{"compound": "bcc sodium(111) surface", "system": "9.6 Å thick", "method": "EAM (force field)", "surface energy σ [J/m^2]": 0.18, "expt.": "Na (Im-3m): mean surface energy = 0.234 J/m² (estimated from the liquid's surface energy at the melting point)"}
{"compound": "InAl2As3", "space_group": "Pmn21", "method": "PBEsol", "remark": "without LO-TO splitting", "highest optical phonon frequency at Γ [cm^-1]": 364}
{"compound": "LiB6C", "space_group": "Amm2", "system": "V(B)[0] center (site 2 of 5), supercell size: 64 atoms", "method": "r2SCAN+rVV10", "net spin magnetisation per cell [Bohr magnetons]": 1, "highest spin moment of any atom [Bohr magnetons]": 0.389}
{"compound": "Ag8Sn", "space_group": "I4/mmm", "method": "r²SCAN", "atomic volume [Å3/atom]": 18.0}
{"compound": "La4Ni3PdZn2", "space_group": "Cm", "method": "HSE06", "calculated bandgap [eV]": 0.00}
{"compound": "ilmenite-type ZnSiO3", "space_group": "R-3", "system": "As substituting for Si, 1 in 8", "method": "PBEsol", "net spin magnetisation per cell [Bohr magnetons]": 0.924, "highest spin moment of any atom [Bohr magnetons]": 0.224}
{"compound": "V5B2C", "space_group": "I4/mcm", "system": "Vac(B)[0] center, supercell size: 32 atoms", "method": "r²SCAN", "mean outward relaxation of the nearest neighbours around the defect [angstrom]": 0.030, "maximum host-atom displacement Δr_max [angstrom]": 0.131}
{"compound": "Be6NiZn(11-20) surface", "space_group": "R-3m", "system": "7.3 Å thick", "method": "HSE12", "work function [eV]": 5.06}
{"compound": "Cr4CP3", "space_group": "C2", "method": "r²SCAN", "atomic volume [Å3/atom]": 11.0}
{"compound": "Mg4IrPtSn2", "space_group": "P-6m2", "system": "Mn(Ir) center, on 1 of 4 sublattice sites", "method": "HSE06", "remark": "doubtful", "net spin magnetisation per cell [Bohr magnetons]": 3.512}
{"compound": "Mn3Co7", "space_group": "P4/mmm", "method": "HSE06", "remark": "not the ground state", "electronic density of states near the Fermi level (within about 0.2 eV) [states/eV per atom]": 0.358, "highest spin moment of any atom [Bohr magnetons]": 3.686}
{"compound": "RbScO2", "system": "thin film exposing the (110) face, thickness ≈ 10 Å, indices referred to the ordered cell, Cs substituted for the outermost Rb", "method": "HSE06", "ionization potential (IP) [eV]": 4.88}
{"compound": "Au4AgCu2Sn5", "space_group": "P3m1", "method": "r2SCAN+SOC", "electronic density of states near the Fermi level (within about 0.4 eV) [states/eV per atom]": 0.368}
{"compound": "V6Ga2C(101) surface", "space_group": "I4/mmm", "system": "4.4 Å thick", "method": "SevenNet-l3i5 (machine-learned potential)", "surface energy σ [J/m^2]": 1.98}
{"compound": "Sn2GeS2Se4", "space_group": "P3m1", "method": "HSE06+D3(BJ)", "calculated largest energy gap near the Fermi level [eV]": 0.628, "calculated gap between the highest occupied and lowest unoccupied levels [eV]": 0.628}
{"compound": "Cs2PoCl2Br4", "space_group": "I4/mmm", "system": "(101) surface, 12.5 Å film", "method": "HISS+SOC", "remark": "doubtful: it includes the strain energy of another functional's geometry", "surface energy σ [J/m^2]": 0.05}
{"compound": "CaLa2Cu2O6(101) surface", "space_group": "I4/mmm", "system": "3.7 Å thick", "method": "PBEsol+DMFT", "maximum long-time d-shell magnetic moment in the paramagnetic phase [Bohr magnetons]": 0.818, "largest instantaneous d-shell moment m_inst [Bohr magnetons]": 0.932}
{"compound": "Cu7GaSi2", "space_group": "I4/mmm", "system": "Pb(Ga) center, on 1 of 5 sublattice sites", "method": "vdW-DF2", "remark": "doubtful: it includes the strain energy of another functional's geometry", "ΔE_sub [eV]": 0.75}
{"compound": "CuBiSF2(100) surface", "space_group": "Cmcm", "system": "3.8 Å thick", "method": "r2SCAN+D3(BJ)+SOC", "remark": "doubtful: it includes the strain energy of another functional's geometry", "surface energy σ [J/m^2]": 0.32}
{"compound": "Ba4LaSn3O12", "space_group": "Im-3m", "system": "neutral Ba vacancy, 40-atom cell, from the pure elements", "method": "BEEF-vdW", "remark": "doubtful: it includes the strain energy of another functional's geometry", "defect formation energy [eV]": 8.45}
{"compound": "Sc4Ir7Ge6", "space_group": "Im-3m", "system": "Zn(Ge) center, on 1 of 12 sublattice sites", "method": "PBEsol", "ΔE_sub [eV]": 1.14}
{"compound": "ZrSnS3Se", "space_group": "Cm", "method": "r2SCAN+D3(BJ)", "calculated largest energy gap near the Fermi level [eV]": 0.276, "calculated gap between the highest occupied and lowest unoccupied levels [eV]": 0.276}
{"compound": "BiSbOS2", "space_group": "Cmme", "system": "Se(S) center (4-fold site), on 1 of 12 sublattice sites", "method": "rVV10", "ΔE_sub [eV]": 0.31}
{"compound": "Hf3Zr2S4Se6", "space_group": "Cm", "system": "ultrathin sheet, 1-layer", "method": "rVV10", "CBM depth below vacuum [eV]": 5.21}
{"compound": "Ga5SbAs2Se3", "space_group": "Pmm2", "method": "r²SCAN", "average electron effective mass [m0]": 0.10}
{"compound": "CsRbSrSn2S4", "space_group": "Cm", "method": "PBEsol", "enthalpy of mixing ΔH_mix from the C2/m end members Cs2SrSn2S4 and Rb2SrSn2S4 [meV atom⁻¹]": 1.655, "mh* (harmonic average over directions) [m0]": 0.557}
{"compound": "delafossite copper gallium oxide", "system": "Re(Ga) center, 25% Re doping", "method": "HSE06", "remark": "doubtful: the moment doesn't fit the electron count, so bands are partly filled on this k-mesh", "calculated largest energy gap near the Fermi level [eV]": 1.575, "calculated gap between the highest occupied and lowest unoccupied levels [eV]": 0.000, "net spin magnetisation per cell [Bohr magnetons]": 2.25, "highest spin moment of any atom [Bohr magnetons]": 1.477, "expt.": "undoped CuGaO2 (R-3m): band gap = 2.55 eV (powder, optical absorption)"}
{"compound": "Sn2Se3Te", "space_group": "Pm", "system": "Al(Sn) center (next to 5 Se and 1 Te), on 1 of 8 sublattice sites", "method": "HSE06+D3(BJ)", "calculated gap between the highest occupied and lowest unoccupied levels [eV]": 0.000}
{"compound": "L21 TiCu2Al", "system": "Zn(Ti) center, on 1 of 8 sublattice sites", "method": "r²SCAN", "electronic density of states near the Fermi level (within about 0.4 eV) [states/eV per atom]": 0.385}
{"compound": "La5Cu4Zn", "space_group": "P4/mmm", "method": "PET-OMat-S (machine-learned potential)", "c44 [GPa]": 21.19, "Poisson's ratio (Hill)": 0.331, "aggregate compressional wave velocity VP [km s⁻¹]": 3.365, "speed of sound (shear waves, polycrystal) [km s⁻¹]": 1.692, "θD from the mean sound velocity [K]": 193.4}
{"compound": "Sr2RuZnO6", "space_group": "C2/m", "system": "K(Sr) center, on 1 of 8 sublattice sites", "method": "BEEF-vdW", "remark": "doubtful: it includes the strain energy of another functional's geometry", "ΔE_sub [eV]": 3.90}
{"compound": "Sn6Ge5Si", "space_group": "P3m1", "system": "Ga substituting for Ge (site 2 of 5), 1 in 15", "method": "SCAN", "electronic density of states near the Fermi level (within about 0.4 eV) [states/eV per atom]": 0.117}